Calculated properties

Q: What does PBEsol give for a neutral vacancy on the gallium sublattice (site 4 of 4) in monoclinic Ga4Al3As7 [Cm, #8] (cell size N_atoms = 42) (remark: doubtful)?
A: The theoretical max. energy gap near EF is 0.210 eV.

Q: What does PBE give for orthorhombic ordered Zn0.5Cd0.5Te [Pmc2_1, #26] (remark: doubtful: it includes the strain energy of another functional's geometry)?
A: The ΔH_mix relative to CdTe (P63mc) and ZnTe (P63mc) is 4.526 meV atom⁻¹.

Task: estimate the PBEsol result for a (110)-oriented surface of B2 CaCd [Pm-3m, #221] (10.7 Å thick film).
Answer: theoretical electronic band gap 0.00 eV

Q: What does PBEsol give for a (100)-oriented surface of orthorhombic Ga2NAs [Pmn2_1, #31] (5.4 Å thick film)?
A: The theoretical minimum direct band gap is 1.198 eV.

Q: What does r2SCAN+D3(BJ) give for the (11-20) surface of InGaS3 [R3c] (12.7 Å film) (remark: doubtful: the cells may differ in a second way, such as a distortion that only some of them made, so their differences needn't come from the stated change)?
A: The theoretical minimum direct band gap is 1.869 eV.
Experiment gives bulk InGaS3 (P61) a band gap of 2.73 eV (imaging spectroscopic ellipsometry).

Q: What does AM05 give for a neutral vacancy on the ruthenium sublattice in hexagonal perovskite Ba3CaRu2O9 (30-atom host supercell, chemical potentials taken from the elemental phases) (remark: doubtful: it includes the strain energy of another functional's geometry)?
A: The defect formation enthalpy ΔHf is 7.49 eV.

Q: What does PET-OMAD-S (machine-learned potential) give for rhombohedral Zr3CN [R3c, #161]?
A: The cell volume per atom is 14.5 A^3/atom.

Task: estimate the PBEsol result for cubic Ru3RhAl4 [Im-3m, #229].
Answer: heat of formation -0.76 eV atom⁻¹

Q: What does PBE+D3(BJ) give for S substituting for Se (next to 3 Ti) in HfTiSe4 [P-3m1] (1 in 16) (remark: doubtful: the average over energy may be far from the value at the Fermi level itself, and can even change the other way)?
A: The density of states N(E) averaged over approximately EF ± 0.4 eV is 0.238 states/eV per atom.

Q: What does PBE give for a (11-20)-oriented surface of trigonal Ge4Si3C [P3m1, #156] (7.6 Å thick film)?
A: The ionisation energy is 4.76 eV.

Q: What does PBEsol give for the (111) surface of vacancy-ordered double perovskite Cs2SnCl6 [Fm-3m] (6.0 Å film)?
A: The E_surf is 0.07 J m⁻².

Q: What does PBE give for a (111) film of Al3Ag (approx. thickness 9 Å, In instead of the outermost Ag)?
A: The theoretical electronic band gap is 0.00 eV.